{"compound": "ordered Cs0.5Rb1.5FeO2", "space_group": "Amm2, no. 38", "method": "SevenNet-l3i5 (machine-learned potential)", "average volume per atom [Å³/atom]": 25.4}
{"compound": "β-PbO", "system": "under biaxial strain of +1% in the (100) plane", "method": "r2SCAN+rVV10", "average volume per atom [Å³/atom]": 19.5, "experiment": "unstrained PbO (Pbcm): volume 19.22 Å³/atom (diffraction)"}
{"compound": "D019 Fe3Sn", "space_group": "P63/mmc", "system": "-0.5% uniaxial strain along [1-100]", "method": "PET-OMat-S (machine-learned potential)", "average volume per atom [Å³/atom]": 13.9, "experiment": "unstrained Fe3Sn (P63/mmc): volume 13.98 Å³/atom (diffraction)"}
{"compound": "MoNb4N5", "space_group": "P-6m2", "method": "mBEEF", "average volume per atom [Å³/atom]": 10.5}
{"compound": "Sr2SbH", "space_group": "P4/nmm, no. 129", "method": "PET-MAD-S 1.6 (machine-learned potential)", "average volume per atom [Å³/atom]": 27.2}
{"compound": "BaMgPd2Zn2", "space_group": "P-3m1", "method": "GGA-PBEsol", "average volume per atom [Å³/atom]": 20.8}
{"compound": "YPtAu2 intermetallic", "space_group": "I4/mmm, no. 139", "method": "HSE", "average volume per atom [Å³/atom]": 18.7}
{"compound": "Cu2Ge4SbAs5", "space_group": "Cm", "method": "r²SCAN", "average volume per atom [Å³/atom]": 23.0}
{"compound": "Sc4TiNbIn6", "space_group": "I4/mmm", "method": "GGA-PBEsol", "average volume per atom [Å³/atom]": 20.4}
{"compound": "Ca2Co3Au intermetallic", "space_group": "R-3m, no. 166", "system": "under biaxial strain of -2% in the (10-10) plane", "method": "GGA-PBEsol", "average volume per atom [Å³/atom]": 15.8}
{"compound": "antiperovskite Mn3InN", "method": "LDA", "average volume per atom [Å³/atom]": 10.9}
{"compound": "InAuO2", "space_group": "P63/mmc", "method": "MACE-MPA-0 (machine-learned potential)", "average volume per atom [Å³/atom]": 15.6}
{"compound": "TiRu2IrAl2 intermetallic", "space_group": "Cmmm, no. 65", "method": "optB88-vdW", "average volume per atom [Å³/atom]": 14.1}
{"compound": "ordered Zn0.5Hg0.5O", "space_group": "C2/c, no. 15", "system": "under biaxial strain of -3% in the (001) plane", "method": "GGA-PBEsol", "average volume per atom [Å³/atom]": 12.8}
{"compound": "Si2CGe", "space_group": "P-4m2", "system": "-1.5% uniaxial strain along [100]", "method": "r²SCAN", "average volume per atom [Å³/atom]": 15.0}
{"compound": "ZrIrCu", "space_group": "Cmcm", "system": "at 15 GPa", "method": "GGA-PBEsol", "average volume per atom [Å³/atom]": 15.0}
{"compound": "sodium calcium scandium fluoride NaCaScF6", "space_group": "P3, no. 143", "method": "LDA", "average volume per atom [Å³/atom]": 10.5}
{"compound": "BeSnPAs", "space_group": "I212121, no. 24", "method": "LDA", "average volume per atom [Å³/atom]": 20.4}
{"compound": "Pb4Cd2S3Se3", "space_group": "C2/m", "method": "r²SCAN", "average volume per atom [Å³/atom]": 26.0}
{"compound": "magnesium tin chloride MgSnCl6", "space_group": "R-3, no. 148", "method": "HSE", "average volume per atom [Å³/atom]": 24.3}
{"compound": "rock-salt SnTe", "space_group": "Fm-3m", "method": "PET-MAD-S 1.6 (machine-learned potential)", "average volume per atom [Å³/atom]": 32.6, "experiment": "volume 31.11 Å³/atom (diffraction)"}
{"compound": "Cu3PSe4", "space_group": "P-43m", "method": "HISS", "average volume per atom [Å³/atom]": 20.6, "experiment": "Cu3PSe4 (Pmn21): volume 20.39 Å³/atom (diffraction)"}
{"compound": "titanium tantalum vanadium nitride TiTa3V2N6", "space_group": "R32, no. 155", "method": "HSE03", "average volume per atom [Å³/atom]": 9.6}
{"compound": "NbTiSSe3", "space_group": "P3m1, no. 156", "method": "GFN1-xTB (tight binding)", "remark": "doubtful: it relaxed to a cell whose proportions differ from the given one's by over 8%", "average volume per atom [Å³/atom]": 17.8}
{"compound": "VTaAl6 intermetallic", "space_group": "P4/mmm, no. 123", "method": "GGA-PBEsol", "average volume per atom [Å³/atom]": 15.0}
{"compound": "TaN", "space_group": "Cmcm", "method": "HSE", "average volume per atom [Å³/atom]": 10.6, "experiment": "TaN (P6/mmm): volume 11.31 Å³/atom (diffraction)"}
{"compound": "ScMnCo4 intermetallic", "space_group": "F-43m, no. 216", "method": "GGA-PBEsol", "average volume per atom [Å³/atom]": 12.4}
{"compound": "ZnAl2O4 spinel", "method": "r2SCAN+D3(BJ)-ATM", "average volume per atom [Å³/atom]": 9.4, "experiment": "volume 9.46 Å³/atom (diffraction)"}
{"compound": "rock-salt CdO", "system": "under biaxial strain of -1.6% in the (001) plane", "method": "GGA-PBEsol", "average volume per atom [Å³/atom]": 12.8, "experiment": "unstrained CdO (Fm-3m): volume 12.94 Å³/atom (diffraction)"}
{"compound": "wurtzite InAs", "space_group": "P63mc", "method": "LDA", "average volume per atom [Å³/atom]": 27.2, "experiment": "InAs (F-43m): volume 27.79 Å³/atom (diffraction)"}
{"compound": "cesium nitride CsN3", "space_group": "P4/mmm, no. 123", "method": "r²SCAN", "average volume per atom [Å³/atom]": 22.8}
{"compound": "ordered In0.2Al0.8As0.4Sb0.6", "space_group": "Cm, no. 8", "method": "PET-OMAD-S+D3(BJ) (machine-learned potential)", "average volume per atom [Å³/atom]": 26.5}